First-principles data

V2STe3 (P-3m1) / rVV10 / elastic constant C13: 16.23 GPa / elastic constant C33: 37.79 GPa / elastic constant C44: 9.03 GPa / maximum local spin moment: 0.973 μB / Poisson's ratio (Voigt–Reuss–Hill average): 0.285
PdKCsSi₂ (P6̄m2) / r2SCAN / mean atomic volume: 41 Å³ per atom
SnSr₂O₄ (Cmce), (100) biaxial strain, ε = -2% / HSE06 / calculated E_g: 4.9 eV [observed: unstrained SnSr2O4 (Cmce): optical gap = 4.6 eV (roughly, at an unstated temperature, by optical absorption)]
BiSeBr (P6₃mc) / SCAN+rVV10 / E_f: -0.6 eV per atom
YCd2BiO6 (R3) / MGGAC / electron effective mass: 0.30 mₑ
IrTi₂B₂ (P4/mbm) / rMS-RPBEl / E_f: -1.0 eV per atom
wurtzite GaN (P63mc), +2% biaxial strain in the (10-10) plane / TM / mean atomic volume: 12 Å³ per atom [observed: unstrained GaN (P63mc): volume = 11.52 Å³/atom (diffraction)]
Cu2GaSbSe4 (I-42m) / PBEsol / E_f: -0.2 eV per atom
HfSiS₄ (I4₁/amd) / r2SCAN / hole conductivity effective mass (directional harmonic mean): 0.972 mₑ
AlYMgSi₂ (P3m1) / WC / DOS near E_F (about ±0.2 eV): 0.187 states/eV per atom
CsNaSe (P42/mmc) / r2SCAN / electron effective mass: 0.32 mₑ
cuprite Cu₂O, strained +3% in shear between [110] and [001] / HSE06 / calculated smallest valence-to-conduction band gap at the same k-point: 1.929 eV / energy relative to the unstrained structure: 0.480 meV/atom / τ: 0.387 GPa [observed: unstrained Cu2O (Pn-3m): band gap = 2.1 eV (298 K)]
AuS₂I (C222₁) / r2SCAN+D3(BJ) (remark: without LO-TO splitting) / top zone-centre optical mode: 623 1/cm
AuNbBaAs₂ (I4̄m2) / PBEsol / elastic constant C33: 80.78 GPa / elastic constant C44: 19.32 GPa / directionally averaged bare plasma frequency: 2.328 eV / bare in-plane plasma frequency ω_p,ab: 2.435 eV / free-carrier plasma energy in the c direction: 2.096 eV / ρ × λ (directional average): 23.44 10⁻¹⁶ Ω m²
Hf₃Se₃S₂Te (P1) / rVV10 (remark: without LO-TO splitting) / top zone-centre optical mode: 290 1/cm
In₂S₂Se (I4₁md) / mBEEF / calculated E_g: 2.3 eV
Ni₂PtSi₄ (R3̄m) / MACE-MPA-0 (machine-learned potential) / E_f: -0.5 eV per atom
HfV3Si2C6 (P3m1) / r2SCAN (remark: without LO-TO splitting) / top zone-centre optical mode: 755 1/cm
Ca₂SSe (P4/mmm), (001) biaxial strain, ε = +0.75% / HSE06 / calculated smallest valence-to-conduction band gap at the same k-point: 3.238 eV
Ti₃N₄ (Pnma) / r2SCAN / mean atomic volume: 10 Å³ per atom
Y₄AsN₃ (Pm3̄m) / PBEsol / calculated E_g: 0.0 eV
Au3PS4 (Pmn21) / HSE06 / mean atomic volume: 26 Å³ per atom
Zn₂GeO₄ (Cmmm) / OFR2 / calculated smallest valence-to-conduction band gap at the same k-point: 1.243 eV [observed: Zn2GeO4 (willemite, R-3): band gap = 4.6 eV]
AlRu₅ (P6̄2m), constrained to the Cu₅Al lattice / PBEsol / DOS near E_F (about ±0.2 eV): 1.061 states/eV per atom / directionally averaged bare plasma frequency: 5.019 eV / bare in-plane plasma frequency ω_p,ab: 5.122 eV / free-carrier plasma energy in the c direction: 4.806 eV / ρ × λ (directional average): 7.499 10⁻¹⁶ Ω m² / basal-plane ρλ: 7.434 10⁻¹⁶ Ω m²
CuCl₃ (C2/m), under uniaxial strain of -3.6% in the [001] direction / PBEsol+DMFT / largest paramagnetic-state d-shell local moment at long times: 0.064 μB / largest instantaneous d-shell magnetic moment: 0.497 μB / mass enhancement m*/m: 1.023
In₅AuS₄Se₄ (P4̄2m) / PBEsol / E_f: -0.5 eV per atom
PbNb2O6 (C2/m), +1.5% biaxial strain in the (001) plane / r2SCAN / calculated E_g: 2.8 eV
Ni₂MgP₂ (I4/mmm) / PET-OMat-S (machine-learned potential) / elastic constant C44: 39.89 GPa / Poisson's ratio (Voigt–Reuss–Hill average): 0.362 / v_L (polycrystal): 6.120 km s⁻¹ / polycrystalline transverse sound velocity: 2.845 km s⁻¹ / Debye temperature (elastic): 401.6 K
W₂N (P6₃/mmc) / LDA / DOS near E_F (about ±0.2 eV): 0.642 states/eV per atom
Ca₃SeC₃ (Cmmm), uniaxial [010] strain of +1.5%, laterally clamped / PBEsol (remark: without LO-TO splitting) / top zone-centre optical mode: 1653 1/cm
AuK₂Br₃Cl (Amm2) / PET-MAD-S 1.6 (machine-learned potential) / polycrystalline shear modulus in the Voigt-Reuss-Hill approximation: 7.99 GPa / VRH Young's modulus: 20.09 GPa / maximum zone-centre phonon frequency ω_max of the modelled cell: 232.4 1/cm / Poisson's ratio (Voigt–Reuss–Hill average): 0.258 / v_L (polycrystal): 2.480 km s⁻¹ / polycrystalline transverse sound velocity: 1.417 km s⁻¹
TaRbSI₄ (C2) / rVV10 / lowest Γ-point phonon frequency excluding acoustic modes (imaginary reported as negative): 42.57 1/cm